Computed values

At the GGA-PBEsol level, VMnIrCo (Pmmm) shows a Young's modulus (Hill average) of 375.4 GPa, a Poisson's ratio (Hill average) of 0.262, a longitudinal speed of sound in a polycrystal of 6.083 km/s, a transverse speed of sound in a polycrystal of 3.455 km/s and an elastic Debye temperature of 501.0 K.

According to optB86b-vdW, CoSeS (Pmn21) (FM ordering) has a net moment of 0.08 μB per atom.

At the SCAN level, HfNbS4 (P-3m1) (ε = +2.4% along [1-100], all other strain components zero) shows a density of states within about 0.4 eV of the Fermi level of 0.364 states/eV per atom.

According to rVV10, VPtSSe3 (P3m1) (in the unit cell of TaPtSSe3) has a density of states within about 0.2 eV of the Fermi level of 0.542 states/eV per atom, a spin polarisation near the Fermi level of 69.65 % and a largest spin moment on one atom of 1.295 μB.

According to PET-MAD-S 1.6 (machine-learned potential), K2Au2HfTe4 (C222) (remark: without LO-TO splitting) has a top optical phonon of 193 cm⁻¹.

At the GGA-PBEsol level, MnCoSi (I4mm) (remark: without LO-TO splitting) shows a top optical phonon of 398 cm⁻¹.

According to rev-vdW-DF2, VSe2 (P-3m1) (no spin) has a density of states within about 0.4 eV of the Fermi level of 0.685 states/eV per atom and an energy relative to the ferromagnetic start of 0.76 meV per V atom.

At the GGA-PBEsol level, ordered Cs0.5Rb1.5Cd2OS2 (P1) shows an energy of formation of -1.02 eV per atom.

At the SCAN+rVV10 level, CoCu (P4/nmm) (under an applied pressure of 10 GPa) (remark: doubtful: it includes the strain energy of another functional's geometry) shows an enthalpy relative to the P-3m1 structure of 30.28 meV/atom.

According to revTPSS, CaPdSn6 (P4/mmm) has a volume of 27.2 Å³ per atom.

According to r²SCAN, Ni8AgAu (P2/m) has a density of 10.61 g/cm³, a mean distance to the nearest neighbour of 2.461 Å, a lattice constant a of 4.508 Å, a lattice constant b of 2.597 Å, a lattice constant c of 10.47 Å and a β of the conventional cell of 98.29 °.

According to HSE06, CrPd2Ag (P4/mmm) (under an applied pressure of 16 GPa) has a volume of 14.2 Å³ per atom.

According to GGA-PBEsol, Fe2ZnSn4 (R-3m) (remark: not the ground state) has a lowest optical phonon at the zone centre (negative if imaginary) of 68.42 cm⁻¹.

At the r²SCAN level, SrAg6F8 (R-3) shows an energy of formation of -1.73 eV per atom.

According to GGA-PBEsol, TaMnIr2 (Pmmm) (remark: not the ground state) has a density of states within about 0.4 eV of the Fermi level of 0.818 states/eV per atom and a largest spin moment on one atom of 2.040 μB.

At the r²SCAN level, ordered HgGaS1.5Te0.5 (Pm) shows a mean distance from the Hg site to its first shell of neighbours of 2.951 Å.

According to GGA-PBEsol, NiCu4Al2 (R-3m) (uniaxial [11-20] strain of +0.8%) has a density of states within about 0.2 eV of the Fermi level of 0.374 states/eV per atom, an energy relative to the unstrained cell of 0.221 meV/atom and a uniaxial stress, positive in tension of 0.860 GPa.

At the AM05 level, Cr8Ir (I4/mmm) (uniaxial [001] strain of -3%) shows a density of states within about 0.2 eV of the Fermi level of 1.051 states/eV per atom.

According to rVV10, ordered Zr0.25Ti0.75Te2 (R-3m) has a shear modulus (Hill average) of 11.77 GPa, a Young's modulus (Hill average) of 31.13 GPa, an elastic constant C11 of 66.85 GPa, an elastic constant C12 of 18.73 GPa, an elastic constant C13 of 16.03 GPa and an elastic constant C33 of 38.06 GPa.

According to SevenNet-l3i5 (machine-learned potential), Ca4N2HBr (R-3m) has a volume of 18.5 Å³ per atom.

According to vdW-DF-C09, SnNi3S4 (P-43m) has a Poisson's ratio (Hill average) of 0.306, a longitudinal speed of sound in a polycrystal of 4.607 km/s, a transverse speed of sound in a polycrystal of 2.436 km/s and an elastic Debye temperature of 318.2 K.

At the MS-PBEl level, A15 V3Pt (Pm-3n) (-1% biaxial strain in the (001) plane) shows a density of states within about 0.2 eV of the Fermi level of 1.333 states/eV per atom.

According to PBEsol+DMFT, YMn2SnSi (I4mm) (uniaxial [110] strain of +2%) has a largest lasting moment of a d shell in the paramagnet of 2.364 μB and a largest instantaneous moment of a d shell of 2.873 μB.

At the DD-r²SCANH level, C6H7FO3 (P1) shows a theoretical band gap of 9.39 eV.

At the GGA-PBEsol level, Sr3Ir (P6322) shows a density of states within about 0.2 eV of the Fermi level of 0.555 states/eV per atom, a shear modulus (Hill average) of 12.95 GPa, a Young's modulus (Hill average) of 32.80 GPa, an elastic constant C11 of 37.76 GPa, an elastic constant C12 of 14.51 GPa and an elastic constant C13 of 15.82 GPa.

According to HLE17, CrSBr (C2/m) has a largest spin moment on one atom of 3.438 μB. Experimentally, CrSBr (orthorhombic FeOCl-type, Pmmn) has an ordered moment of 3.09 μB (for Cr, 1.8 K, neutron powder diffraction).

According to GGA-PBEsol, AgGaS2 (P3m1) has a volume of 18.4 Å³ per atom. In the lab, AgGaS2 (I-42d) shows a volume of 21.30 Å³/atom (diffraction).

At the WC level, Pb2FeTaO6 (P4/mmm) (remark: not the ground state) shows a density of states within about 0.2 eV of the Fermi level of 0.306 states/eV per atom, a spin polarisation near the Fermi level of -49.76 % and a largest spin moment on one atom of 3.299 μB. When Pb2FeTaO6 (alloy, R3m) is measured, the ordered moment is 3.08 μB (for Fe, 10 K, neutron powder diffraction).

According to GGA-PBEsol, Mg5Hg2Se7 (R3m) has a hole mass (harmonic mean over directions) of 0.212 m_e.

At the GGA-PBEsol level, SrHfSe3 (I4/mcm) shows a lowest optical phonon at the zone centre (negative if imaginary) of -44.35 cm⁻¹.

At the GW (G₀W₀@r²SCAN) level, 2H-YCuO2 (P63/mmc) (-4.5% biaxial strain in (0001), no Poisson relaxation) shows a theoretical smallest direct gap of 3.639 eV and a median energy of the optical transitions of 7.961 eV.

At the r²SCAN level, MnTiF6 (P-1) shows a net moment of 0.00 μB per atom.